DFT results

* orthorhombic Al4Co2Ru3Ta [No. 38], (010) slab, 8.4 Å slab: PBEsol mean distance to the closest neighbouring atom 2.512 Å, film thickness t from the outermost nuclear positions 6.447 Å, min. internuclear distance 2.444 Å
* rhombohedral BiGaTe2 [No. 166], (10-10) slab, 7.6 Å slab: HSE06 calculated Eg (direct) 0.709 eV
* Sc2SbSe [C2/m]: r2SCAN volume per atom 22.9 Å³ per atom
* trigonal Zr4TiHf3O4 [No. 156]: PBEsol+DMFT maximum PM-phase persistent d-shell moment 0.084 μ_B, max. instantaneous d moment 1.480 μ_B, mass enhancement factor 1.043
* rhombohedral Ga3InAs3Sb [No. 160], neutral Sb-site vacancy (V_Sb), 32-site supercell: r2SCAN average outward displacement of the defect's nearest neighbors -0.295 Å, maximum host-atom displacement 0.548 Å
* orthorhombic Hg2MgS3 [No. 44], (010) slab, 18.4 Å slab: LDA IP 6.13 eV
* tetragonal Al5Ni2Zr [No. 139], substitutional W on the Zr site (W_Zr), site fraction 1/5: optB86b-vdW (remark: doubtful: it includes the strain energy of another functional's geometry) substitutional energy 2.13 eV
* Mo5Ir4Ni [P4/mmm], (110) surface, 7.7 Å film: PBEsol surface formation energy 3.39 J/m^2
* Zr2Sn3S5Se5 [P3m1], Br substituting for Se (site 5 of 5), 1 in 15: r2SCAN+D3(BJ)-ATM (remark: doubtful: the moment doesn't fit the electron count, so bands are partly filled on this k-mesh) net spin magnetic moment per cell 0.510 μ_B, largest single-site spin moment (m_max) 0.093 μ_B
* tetragonal PdPt2Fe3 [No. 123], (101) slab, 10.4 Å slab: r2SCAN vacuum work function 4.44 eV
* monoclinic LaSe2 (lanthanum diselenide) [No. 14]: AM05 calculated largest gap near EF 0.217 eV, calculated electronic gap between occupied and empty levels 0.217 eV; vs expt.: LaSe2 (P21/c): band gap 1.06 eV (film, optical transmission)
* tetragonal InWTi2 [No. 123], neutral Ti-on-In antisite defect (Ti_In), 32-site supercell: r2SCAN electronic density of states near the Fermi level (within about 0.4 eV) 0.743 states/eV per atom
* tetragonal Tl2MgSiSe4 [No. 121], (100) slab, 4.0 Å slab: r2SCAN electron affinity (EA) 4.69 eV
* A7 antimony, substitutional Hf (Hf_Sb), site fraction 1/54: N12 substitutional energy 0.62 eV
* trigonal Ba3CoTa2O9 (barium cobalt tantalate) [No. 164]: HSE06 calculated largest gap near EF 3.406 eV, calculated electronic gap between occupied and empty levels 3.406 eV, largest single-site spin moment (m_max) 2.730 μ_B
* hexagonal MoNb3N4 [No. 187]: r2SCAN electronic density of states near the Fermi level (within about 0.4 eV) 0.317 states/eV per atom